Calculated properties

TaVC (space group P3m1, trigonal) | DFT (r2SCAN) | volume: 12 Å³/atom
SnSiO3 (space group P2/c) | r²SCAN+rVV10 | volume: 14 Å³/atom
Zr2V2C3 (space group C2/m) | DFT (r2SCAN) | volume: 12 Å³/atom
ScTi2O5 (space group C2/c, monoclinic) | DFT (r2SCAN) | volume: 11 Å³/atom
beta-CrPO4 (space group Cmcm, orthorhombic) | r²SCAN+U | volume: 10 Å³/atom [experimental value: CrPO4 (Imma): volume = 11.74 Å³/atom (diffraction)]
NbCo2B (space group P21/c, monoclinic) | DFT-PBEsol | volume: 10 Å³/atom
ordered Sn0.25Si0.75 (space group P-4m2, tetragonal) | r²SCAN+rVV10 | volume: 23 Å³/atom
Cr4Ti2O9 (space group Cc, monoclinic) | r²SCAN+U | volume: 10 Å³/atom